arsenopyrite-type FeSbS by G0W0 with spin-orbit coupling → computed Eg 0.9 eV
CaZrTiO5 in Pmn21, no. 31 by r2SCAN → computed Eg 3.6 eV
NaSbO3 in Fddd, no. 70 by HSE06 → computed Eg 4.3 eV [experimental value: NaSbO3 (ilmenite, R-3): band gap 3.6 eV]
ThMgAl in I4/mmm, no. 139, without spin polarization by r2SCAN → computed Eg 0.0 eV
ZnBeCr4S8 in F-43m, no. 216 by HSE06 → computed Eg 2.4 eV
PtIn6Ga2O8 in Fm-3m, no. 225 by HSE06 → computed Eg 1.6 eV
Na2ZrSnS4 in Cmmm, no. 65 by r2SCAN → computed Eg 0.7 eV
ThScPd in Pnma, no. 62 by r2SCAN → computed Eg 0.0 eV
LiPbF3 in Cmcm, no. 63 by HSE06 → computed Eg 5.3 eV
BaTeO3 in P21/m, no. 11 by HSE06 → computed Eg 3.9 eV [experimental value: band gap 3.7 eV (powder, diffuse reflectance)]
Rb2Pt3Se4 in Fddd by HSE06 → computed Eg 2.2 eV
Cs2K3AgAs2 in R3m, no. 160 by r2SCAN+rVV10 → computed Eg 1.4 eV
RbPaF6 in P-31c, no. 163 by HSE06 → computed Eg 6.9 eV
N3S4Cl in Cmcm, no. 63 by r2SCAN+D4 → computed Eg 1.8 eV
Sr3Bi2 in R-3c, no. 167 by HSE06 → computed Eg 1.0 eV
Mg6SiSb2Te in P21, no. 4 by PBE → computed Eg 1.0 eV
Sn in Cmcm, no. 63 by PBE → computed Eg 0.0 eV [experimental value: Sn (α, Fd-3m): band gap 0.0 eV (300 K)]
NaV2O4 in Pnma, no. 62 by r2SCANh → computed Eg 1.3 eV
CsK2Na2Lu5O10 in R-3m, no. 166 by r2SCANh → computed Eg 3.8 eV
Te7SCl2 in Cm, no. 8, start: r²SCAN by GW (G0W0@r2SCAN) → computed Eg 1.5 eV
La2Al3I12Cl3 in P21, no. 4 by HSE06 → computed Eg 4.1 eV
NiMnCl6 in R-3, no. 148 by r2SCAN → computed Eg 0.9 eV
Mn3O2S in Cc by PBE → computed Eg 0.8 eV
PaPtZn in P63/mmc, no. 194 by r2SCAN → computed Eg 0.0 eV
CsPb2CoO6 in P-31m by HSE06 → computed Eg 2.6 eV
LiMgPO4 in R3, no. 146, start: r²SCAN by GW (G0W0@r2SCAN) → computed Eg 8.9 eV
NaMoClF3 in Cc, no. 9 by HSE06 → computed Eg 3.9 eV
Cs2GeBr4 in I4/mmm, no. 139 by HSE06 → computed Eg 1.8 eV
Cs2TaOI5 in I4mm by HSE06 → computed Eg 1.9 eV
NaYO2 in I41/amd, no. 141 by HSE06 → computed Eg 6.0 eV
LaMgAg in P-62m by PBE → computed Eg 0.0 eV
Cs2AgAuF8 in Fmmm by HSE06 → computed Eg 3.5 eV